Simulation summary

| Compound | Space group | Case | measured | Method | Calculated Eg [eV] |
|---|---|---|---|---|---|
| Ti₃Re₈Al | P3m1 | (0001) biaxial strain, ε = -3% | - | SOGGA | 0.00 |
| CS2 | Cmce | - | - | HSE06+D3 | 4.27 |
| Mg₃LuTi₂N₃O₃ | C2/m | - | - | r2SCAN meta-GGA | 0.00 |
| Mg₂Ni₂Al | Immm | under +4.5% shear between [001] and [100] | - | BEEF-vdW | 0.00 |
| ordered ZrReS₀.₅Te₃.₅ | P3m1 | - | - | r2SCAN+rVV10 | 0.00 |
| CoPtNiSi3 | Pmm2 | - | - | GGA-PBEsol | 0.00 |
| KHgF₃ | Pm-3m | - | - | HSE06 hybrid DFT | 2.28 |
| wurtzite ZnS | P63mc | - | band gap = 3.91 eV (2H, 2 K, gap at Gamma) | r2SCAN meta-GGA | 2.79 |
| Ba2BiTaO6 | R-3 | - | Ba2BiTaO6 (R-3): band gap = 3.2 eV (film, 40 nm, optical absorption) | HSE06 hybrid DFT | 3.56 |
| Ga₅Al₂As₅Sb₂ | R3m | +1.5% uniaxial strain parallel to [0001] | - | HSE06 hybrid DFT | 0.32 |
| Zr₃Au₂ | I4/mmm | - | - | GGA-PBEsol | 0.00 |
| TiCo₂Al | P4/mmm | - | - | HSE12 | 0.00 |
| PdGa₂F₈ | C2/m | under 4 GPa | - | rev-vdW-DF2 | 0.33 |
| AlNbO4 | P2/c | - | - | evGW@r2SCAN | 5.67 |
| La₂ScAlO₆ | I4/m | - | - | DFT-LDA | 3.47 |
| Na₄SeO₅ | I4 | constrained to the Na₄TeO₅ lattice | - | GGA-PBEsol | 1.43 |